Simulation summary

Q: What does MACE-MPA-0 (machine-learned potential) give for KLiNb2O6 (space group R3)?
A: The ΔE_f is -2.60 eV/atom.

Task: estimate the PBEsol result for ilmenite-type zinc tin trioxide ((0001) plane strained biaxially by +3%).
Answer: calculated minimum direct energy gap 1.193 eV
Measurements on unstrained ZnSnO3 (R-3) find a band gap of 3.7 eV (powder, optical absorption).

Task: estimate the PW91 result for LaYAl₂O₆ (space group R32).
Answer: calculated minimum direct energy gap 4.636 eV

Task: estimate the PBEsol result for Zr₂V₃Mn (space group R-3m).
Answer: density of states within about 0.2 eV of the Fermi energy 1.183 states/eV per atom

Q: What does GW (G0W0 from PBE) give for vacancy-ordered double perovskite Cs2SnCl6 (space group Fm-3m)?
A: The calculated VBM–CBM gap is 5.26 eV.
As measured, it has an optical gap of 4.66 eV (diffuse reflectance).

Q: What does r²SCAN give for L11 CuPt?
A: The mean magnitude of the group velocity on the Fermi surface is 7.975 10⁵ m/s.

Q: What does rigid-ion Morse (force field) give for Mg₅ZnO₆ (space group C2/m) (uniaxially strained by -3.6% along [100])?
A: The average volume per atom is 9.3 A^3/atom.

Q: What does r²SCAN give for HfTaB₂ (space group P4/mmm) (constrained to the HfTaC₂ lattice)?
A: The min. optical phonon freq. at Γ (imag. as negative) is 156.1 1/cm.

Q: What does r²SCAN give for IrCuAl₆ (space group P-6m2) (P = 2.5 GPa)?
A: The lattice constant a is 4.269 Å, the length of lattice vector c is 7.567 Å, the ρ is 5.807 g/cc, the average nearest-neighbor distance ⟨d_NN⟩ is 2.472 Å, the minimum distance from Al to its nearest neighbors is 2.465 Å and the largest Al–ligand distance in the first coordination shell is 2.794 Å.

Task: estimate the GFN1-xTB (tight binding) result for Ga2Al2SbAs3 (space group R3m) (+1.5% biaxial strain in the (11-20) plane).
Answer: average volume per atom 24.4 A^3/atom

Q: What does r2SCAN+D4 give for Mg3H4O5 (space group P-3m1)?
A: The ΔE_f is -2.11 eV/atom.

Task: estimate the PET-OMAD-S (machine-learned potential) result for TaVO₅ (space group Cmmm).
Answer: average volume per atom 17.1 A^3/atom
Experiment gives TaVO5 (Pnma) a volume of 16.19 Å³/atom (diffraction).

Q: What does PBE give for Ru₂CoNi (space group P4/mmm) (constrained to the Fe₂CoNi lattice)?
A: The density of states within about 0.2 eV of the Fermi energy is 1.446 states/eV per atom, the spin polarization near the Fermi level is -41.31 % and the highest spin moment of any atom is 1.407 μB.

Task: estimate the PBEsol result for ScMn6Sn3Si3 (space group P-6m2) (+1.2% biaxial strain in the (0001) plane).
Answer: magnetization M 0.90 μ_B/atom

Task: estimate the GW (G0W0 from PBE) result for SnGeO4 (space group Cmmm).
Answer: calculated VBM–CBM gap 1.93 eV

Q: What does rVV10 give for ScSnGeSbSe₅ (space group P3m1) ((0001) plane strained biaxially by -2%)?
A: The average volume per atom is 25.6 A^3/atom.

Q: What does PBEsol give for Na2MgZnAs2 (space group P-4m2) (+2% biaxial strain in the (001) plane)?
A: The average volume per atom is 21.7 A^3/atom.

Q: What does WC give for Hf₂VRh (space group P4/mmm)?
A: The density of states within about 0.2 eV of the Fermi energy is 1.046 states/eV per atom and the mean magnitude of the group velocity on the Fermi surface is 3.218 10⁵ m/s.

Task: estimate the PBE result for Zn2HfGeO6 (space group R3).
Answer: ΔE_f -2.07 eV/atom

Task: estimate the PET-OMAD-S (machine-learned potential) result for Ga₃V₃N₈ (space group P-6) ((0001) plane strained biaxially by -2%).
Answer: average volume per atom 12.5 A^3/atom

Q: What does r²SCAN give for W₂V₂Ge₃Si₅ (space group Pm)?
A: The ρ is 8.384 g/cc, the average nearest-neighbor distance ⟨d_NN⟩ is 2.563 Å, the lattice constant a is 4.566 Å, the unit-cell parameter b is 4.548 Å, the length of lattice vector c is 7.895 Å and the conventional unit-cell parameter β is 90.25 °.

Q: What does LDA give for Ge₂SSe (space group Pmn2₁) ((010) plane strained biaxially by -1%)?
A: The calculated minimum direct energy gap is 0.869 eV.
As measured, unstrained Ge2SSe (alloy, Pnma) has a smallest direct gap of 1.38 eV (polarised absorption and photoreflectance).

Task: estimate the LDA result for GaRu₂Al (space group Fm-3m) (remark: without LO-TO splitting).
Answer: highest Γ-point phonon frequency 330 1/cm

Q: What does PBE give for NdFeAuSi₃ (space group P-6m2)?
A: The average volume per atom is 16.5 A^3/atom.